DFT results

Calculations on the (100) surface of SrPdZnGe2 [I-4m2] (4.3 Å film) with DFT (PBEsol) yield an E_vac − EF of 3.4 eV.
Calculations on a neutral Pu-on-Pt antisite in PuPt2 [Fd-3m] (24-atom cell, Pt-rich) with r2SCAN meta-GGA (remark: doubtful: it includes the strain energy of another functional's geometry) yield a ΔEf of 3.3 eV.
With HSE06 hybrid DFT, we obtain for AlZnZr2(100) [I4/mmm, tetragonal] (t_film = 6.4 Å) an E_vac − EF of 3.7 eV.
Calculations on neutral interstitial phosphorus in AlIn2P3 [C222, orthorhombic] (24-atom cell, chemical potentials of the pure elements) with SevenNet-l3i5 (machine-learned potential) yield a ΔEf of 2.4 eV.
With DFT (PBEsol), we obtain for a zirconium substitutional on indium in 3R-InAgO2 (sublattice concentration 1/7) a ΔE_sub of -4.3 eV.
With BEEF-vdW, we obtain for Cu3YSr2O6(101) [P4/mmm, tetragonal] (t_film = 3.6 Å) an E_vac − EF of 4.5 eV.
With vdW-DF-C09, we obtain for In2ZnSe4 [P-42m, tetragonal] a volume per atom of 27 Å3/atom. When In2ZnSe4 (I-4) is measured, the volume is 26.60 Å³/atom (diffraction).
Calculations on Fe2CaSiP [I4mm, tetragonal] with PBEsol+DMFT yield a largest paramagnetic-state d-shell local moment at long times of 0.318 μB and a largest unscreened (instantaneous) d-shell local moment of 1.681 μB.
With DFT (PBEsol), we obtain for a neutral arsenic vacancy (site 1 of 2) in Ga5NAs4 [Imm2, orthorhombic] (30-atom supercell) a density of states N(E) averaged over approximately EF ± 0.4 eV of 0.211 states/eV per atom.
With DFT (PBEsol), we obtain for Os substituting for Fe (next to 8 Al) in Fe4GaAl3 [Pmmm] (1 in 16) an a of 2.873 Å, a lattice constant b of 4.035 Å, a lattice parameter c of 8.078 Å, a mean dopant–neighbour distance over the 8 closest atoms of 2.513 Å and a change in average atomic volume of 1.436 %.
With r2SCAN meta-GGA, we obtain for Ga5Sb3Se3 [Pmm2, orthorhombic] (remark: doubtful) an average electron effective mass of 0.19 m0.
Calculations on Ni3Pt2Co(10-10) [P-3m1, trigonal] (t_film = 4.6 Å) with r²SCAN+rVV10 yield a density of states N(E) averaged over approximately EF ± 0.2 eV of 0.985 states/eV per atom, a spin polarization near the Fermi level of -64.16 % and a maximum site-projected spin moment of 2.222 μB.